Calculated properties

gold(I) bromide (AuBr), 2D sheet | DFT-HSE06 | computed smallest direct gap 1.328 eV
rocksalt barium sulfide (Fm-3m) | B3LYP | computed smallest direct gap 3.758 eV; vs experiment: smallest direct gap = 3.94 eV (NaCl structure, 2 K, at X)
cubic perovskite rubidium magnesium fluoride (Pm-3m) | DFT (LDA) | computed smallest direct gap 7.596 eV
ordered Zr0.25Ti0.75O2 (Pm) | DFT-HSE06 | computed smallest direct gap 4.759 eV
gallium phosphide (GaP) (F-43m), cell parameters taken from InP | DFT-HSE06 | computed smallest direct gap 0.303 eV; vs experiment: unstrained GaP (zincblende, F-43m): smallest direct gap = 2.89 eV (0 K)
AlB4P5 (Cm) | GFN1-xTB (tight binding) | computed smallest direct gap 1.502 eV
lanthanum aluminate (LaAlO3) (Imma) | PBE0@PBE | computed smallest direct gap 6.372 eV; vs experiment: LaAlO3 (rhombohedral perovskite, R-3c): band gap = 5.5 eV (single crystal, 300 K, VUV optical absorption)
zinc-blende BeSe (F-43m) | HSE06@PBE | computed smallest direct gap 5.449 eV; vs experiment: smallest direct gap = 5.5 eV (zincblende, direct gap at zone centre)
hafnium silicate (HfSiO4) (P6_3mc) | PBE0+D3(BJ)-ATM | computed smallest direct gap 7.062 eV
Ca3SiS (P3m1) | WC | computed smallest direct gap 0.779 eV
Bi2GeTe4, 2D sheet, in-plane strain: +2%, biaxial | HSE06@PBE | computed smallest direct gap 1.469 eV
ordered Mg0.75Zn0.25O (P4/mmm), under uniaxial strain of -3.6% in the [001] direction, other dimensions fixed | HSE06@PBE | computed smallest direct gap 5.360 eV
AlBP2 (P-6m2) | PBE+D3(BJ) | computed smallest direct gap 0.884 eV
magnesium selenate (MgSeO4) (Cmcm) | DFT-r2SCAN | computed smallest direct gap 4.164 eV
KMgP (P4/nmm), ε_biax = -3% in the (110) plane | HSE06@PBE | computed smallest direct gap 2.897 eV
Cd2F6Sr (P-3m1), cell parameters taken from SrCa2F6 | revPBE+D3(BJ) | computed smallest direct gap 4.064 eV
ordered Ca0.5Sr0.5HfO3 (P4/mmm), at 12 GPa | HSE06@PBE | computed smallest direct gap 5.911 eV
ordered CdS0.25Se0.25Te0.5 (P3m1), -2% strain applied along the [0001] axis | DFT-r2SCAN | computed smallest direct gap 0.703 eV
3R-copper aluminum oxide, ε_biax = +2.4% in the (0001) plane | DFT (LDA) | computed smallest direct gap 2.711 eV
stibiocolumbite (NbO4Sb), ε_biax = -0.5% in the (001) plane | HSE06@PBE | computed smallest direct gap 4.121 eV; vs experiment: unstrained NbO4Sb (Pna21): band gap = 3.1 eV (powder, diffuse reflectance)
AsInS4, 2D sheet, in-plane strain: +4%, biaxial | r2SCAN+D3(BJ) (remark: doubtful: the gap is so narrow that the bands may be crossed or inverted) | computed smallest direct gap 0.296 eV
AlB2Sb3 (I-4m2) | DFT-PBEsol | computed smallest direct gap 0.182 eV
Sn2S3Se (P3m1) | GW (G0W0@LDA) | computed smallest direct gap 1.477 eV
WO3 (Pm-3m), -3% biaxial strain in the (110) plane | rSCAN | computed smallest direct gap 1.798 eV; vs experiment: unstrained WO3 (P21/c): smallest direct gap = 3.5 eV (direct optical gap, photoelectrochemical)
AgInSeS (I212121), +2% biaxial strain in the (010) plane | GLLB-SC | computed smallest direct gap 0.916 eV
Cs2SnICl5 (I4mm) | DFT-PBE | computed smallest direct gap 1.687 eV
YGaAl4N6 (Cm) | DFT-PBEsol | computed smallest direct gap 2.829 eV
ordered Ga0.75Al0.25Sb0.25As0.75 (Pm) | HSE06@PBE (remark: doubtful: the step to a band edge, which was taken from another method's bands, may not hold here) | computed smallest direct gap 1.008 eV
BInN2 (R3m) | HSE06@PBE | computed smallest direct gap 1.910 eV
ordered MgS0.8Se0.2 (I-4m2) | DFT-HSE06 | computed smallest direct gap 4.115 eV
spinel Sn3N4 (Fd-3m), +3.6% shear strain between [110] and [001] | DFT-PBE (remark: doubtful: the gap is so narrow that the bands may be crossed or inverted) | computed smallest direct gap 0.126 eV; vs experiment: unstrained Sn3N4 (Fd-3m): band gap = 1.6 eV (powder, soft X-ray absorption and emission spectroscopy)
K3TaNb2O9 (Cm), +1% biaxial strain in the (100) plane | HSE06@PBE | computed smallest direct gap 4.391 eV